1. orthorhombic GeSe, two-dimensional (2D) nanosheet, 3L: HSE06@PBE electron affinity 3.40 eV; vs experiment: GeSe (Pnma): electron affinity = 4.27 eV (ionisation energy less the band gap)
2. (100)-oriented Ga₆P₃Sb₂As surface (C2, no. 5), 12.3 Å thin film: PBE+D3(BJ) electron affinity 3.84 eV
3. (112̄0)-oriented 2H-CuGaO₂ surface, 6.0 Å thin film: PBE electron affinity 4.26 eV
4. ordered MoS₁.₅Se₀.₅ (C2/m, no. 12), two-dimensional (2D) nanosheet, 2L: HSE06@PBE electron affinity 4.05 eV
5. low quartz (SiO₂), (0001)-oriented surface, 7.3 Å thin film: PBEsol electron affinity 4.87 eV; vs experiment: SiO2 (amorphous): electron affinity = 0.9 eV (300 K, approximate)
6. In3GaN4 (R3m), (11-20) surface, 6.9 Å film: r²SCAN electron affinity 4.56 eV
7. InAlAsP (P3m1), (11-20) surface, 8.2 Å film: LDA electron affinity 4.06 eV
8. (112̄0)-oriented Cs₂TiCl₃Br₃ surface (R3m, no. 160), 14.8 Å thin film: PBEsol electron affinity 4.77 eV
9. (100)-oriented BaHfTe₃ surface (Pnma, no. 62), 16.1 Å thin film: PBE electron affinity 4.37 eV
10. (0001)-oriented alpha-Ga₂O₃ surface (R3̄c, no. 167), 6.7 Å thin film: PBEsol electron affinity 4.09 eV; vs experiment: Ga2O3 (C2/m): electron affinity = 4 eV (approximate)
11. ordered Al₀.₅Ga₀.₅Cl₃ (C2, no. 5), two-dimensional (2D) nanosheet, number of layers: 1: r²SCAN electron affinity 3.86 eV
12. (010)-oriented SnGeSi₄ surface (Imm2, no. 44), H-terminated 4.0 Å slab: LDA electron affinity 3.49 eV